First-principles data

Task: estimate the r2SCAN+U+rVV10 result for Cl3FeOPd (Pm, monoclinic).
Answer: V/N 18.6 Å3/atom

Q: What does r²SCAN give for TbMg6Ru (P4mm)?
A: The V/N is 21.7 Å3/atom.

Q: What does PBE give for Cs2Te3Zr (Cmcm, orthorhombic)?
A: The V/N is 57.0 Å3/atom.

Task: estimate the PBE result for SrB2Se4 (Cccm).
Answer: V/N 23.2 Å3/atom

Q: What does r2SCAN+U give for FeVMoO7 (R3)?
A: The V/N is 17.4 Å3/atom.
In experiments on FeVMoO7 (P-1), the volume is 14.30 Å³/atom (153 K, diffraction).

Q: What does r²SCAN give for Cl6KMnSb (P312, trigonal)?
A: The V/N is 29.9 Å3/atom.

Task: estimate the PBE result for Ba2Pt3Si5 (Ibam, orthorhombic).
Answer: V/N 19.7 Å3/atom

Q: What does r²SCAN give for InP (indium phosphide)?
A: The V/N is 25.8 Å3/atom.
Experiment gives it a volume of 25.27 Å³/atom (diffraction).

Task: estimate the PBE result for Cs2PtBr6 (Fm-3m) (no spin).
Answer: V/N 37.6 Å3/atom

Task: estimate the r2SCAN+rVV10 result for RbCdAs (Pnma).
Answer: V/N 26.8 Å3/atom

Task: estimate the r²SCAN result for Na2Mn(SO4)F2 (C2221).
Answer: V/N 12.0 Å3/atom

Q: What does r²SCAN give for Co2Cs2O5 (P-3c1, trigonal)?
A: The V/N is 23.6 Å3/atom.

Q: What does r2SCAN+U+rVV10 give for Cl6CoCsW (P-6m2, hexagonal)?
A: The V/N is 29.8 Å3/atom.

Task: estimate the r2SCAN+U result for Br6MnRb2 (Fm-3m, cubic).
Answer: V/N 31.9 Å3/atom

Task: estimate the r²SCAN result for CsKFe2S4 (P-1).
Answer: V/N 27.4 Å3/atom

Q: What does r²SCAN give for Mn2NiAuSb2 (I-42d)?
A: The V/N is 19.5 Å3/atom.

Task: estimate the PBE result for MoRe3Zr2 (P63/mmc, hexagonal).
Answer: V/N 17.8 Å3/atom

Task: estimate the vdW-DF-cx result for ordered AsTe0.5Se0.5 (P21/m, monoclinic).
Answer: V/N 24.6 Å3/atom

Task: estimate the r2SCAN+rVV10 result for NbPSe3 (R-3, rhombohedral).
Answer: V/N 22.1 Å3/atom

Q: What does r²SCAN give for TaBeB (P-6m2)?
A: The V/N is 9.9 Å3/atom.

Q: What does r2SCAN+U give for FeO12Re3 (I213, cubic)?
A: The V/N is 29.4 Å3/atom.

Task: estimate the r²SCAN result for HfGe2 (hafnium digermanide) (Cmcm, orthorhombic).
Answer: V/N 17.8 Å3/atom
Experimentally, it has a volume of 18.03 Å³/atom (diffraction).

Task: estimate the r2SCAN+rVV10 result for ilmenite-type LiNbO3 (R-3).
Answer: V/N 11.0 Å3/atom
When it is measured, the volume is 11.26 Å³/atom (diffraction).

Task: estimate the r2SCAN+rVV10 result for ordered Cs0.2K0.8Cl (P4/nmm, tetragonal).
Answer: V/N 32.8 Å3/atom

Q: What does r²SCAN give for Tl4V2O7 (thallium pyrovanadate) (P-3m1, trigonal)?
A: The V/N is 18.3 Å3/atom.
Experimentally, it has a volume of 18.17 Å³/atom (293 K, diffraction).

Q: What does r2SCAN+rVV10 give for Br12Cs3Li2Tl3 (P-4m2, tetragonal)?
A: The V/N is 31.9 Å3/atom.

Task: estimate the r2SCAN+rVV10 result for As2F7Na (Pnnm, orthorhombic).
Answer: V/N 14.5 Å3/atom

Task: estimate the r²SCAN result for ordered PtGe0.5Si0.5 (Pmn21, orthorhombic).
Answer: V/N 15.7 Å3/atom

Q: What does r²SCAN give for Ge (germanium) (P-3m1, trigonal)?
A: The V/N is 23.0 Å3/atom.
In experiments on Ge (Fd-3m), the volume is 22.63 Å³/atom (diffraction).

Q: What does PBE give for LaSiZn (I41md, tetragonal)?
A: The V/N is 22.6 Å3/atom.

Task: estimate the r²SCAN result for ordered MnCuAs0.5P0.5 (C222, orthorhombic).
Answer: V/N 15.5 Å3/atom

Task: estimate the r²SCAN result for Re2Pd (P-3m1) (no spin).
Answer: V/N 14.8 Å3/atom